Calculated properties

Compound	Space group	expt.	Functional	Remark	Computed energy band gap [eV]
Ag2Ta2O7	Fd-3m	-	r²SCAN	-	0.00
C9H14N3O10S3Sm	P-1, No. 2	-	HSE06	4f levels left out	4.47
Cr2Se6SnTl2	C2/m, No. 12	-	HSE06	-	0.78
Li4S8TiU3	R-3m, No. 166	-	r²SCAN	-	0.00
CaHfNa2Se4	P2/m, No. 10	-	HSE06	-	1.66
Ag5Cl8Rb	P-1, No. 2	-	HSE06	-	0.51
Mg8PdSi2	C2/m, No. 12	-	r²SCAN	-	0.00
ScPdP	Pnma	-	HSE06	-	0.00
Co3CrIr12	P4/mmm, No. 123	-	r²SCAN	-	0.00
GaMnNb6	Pm-3, No. 200	-	r²SCAN	-	0.00
C10H16O5	P1, No. 1	-	HSE06	-	7.07
GeO4Ti	P21/c, No. 14	-	GW (G0W0@r2SCAN)	-	3.48
CeCl8Na2Ti	P2/m, No. 10	-	r2SCAN+U+rVV10	-	0.86
CeCs3S6Y2	C2/m, No. 12	-	r2SCAN+rVV10	-	0.58
Na2ThSnSe4	P2/m	-	HSE06	-	1.54
Co2PtSe6	C2/m, No. 12	-	HSE06	-	0.00
KZn(HPO4)(H2PO4)·H2O	P-1, No. 2	-	HSE06	-	6.52
Ta4CSe5	C2/m	-	HSE06	-	0.00
Pd5Au2Sn	I4/mmm	-	HSE06	-	0.00
MnO3Tb	Pnma, No. 62	smallest direct gap = 1.7 eV (single crystal, 295 K, ellipsometry)	HSE06	4f levels left out	1.89
BiClF2	Cmcm, No. 63	-	HSE06	-	4.54
BiCu2GdO2Se2	P4mm, No. 99	-	HSE06	-	1.35
BiSSbTe2	R3m, No. 160	-	HSE06	-	0.64
CuInSiTe4	I-4, No. 82	-	HSE06	-	1.75
Cl2Cs5FO	Cmc21, No. 36	-	HSE06	-	2.85
C15H16Cl4S2Sn	C2/c, No. 15	-	HSE06	-	2.54
C28H16Cu2F8N2O10	P-1, No. 2	-	HSE06	-	4.11
C6H12CaO12Zn	C2/c	-	r2SCAN+rVV10	-	4.64
CCoEr	P42/mmc, No. 131	-	r²SCAN	4f levels left out	0.00
C13H9BrN4	Cc, No. 9	-	HSE06	-	3.75
Se2Te	P21/c, No. 14	-	HSE06	-	1.36
Cu2CoBr6	Ibam	-	r2SCAN+U+rVV10	-	0.51